Calculated properties

SevenNet-0 (machine-learned potential) gives TiWSi4 (Amm2) a volume of 14.1 Å³/atom. revPBE gives cubic VC a volume of 9.1 Å³/atom. As measured, it has a volume of 9.14 Å³/atom (diffraction). PET-OMAD-S (machine-learned potential) gives PdPtTe4 (P21/c, No. 14) (-2.4% [001] uniaxial strain) a volume of 23.7 Å³/atom. DFT-r2SCAN gives HfMoS4 (Cmmm, No. 65) a volume of 20.6 Å³/atom.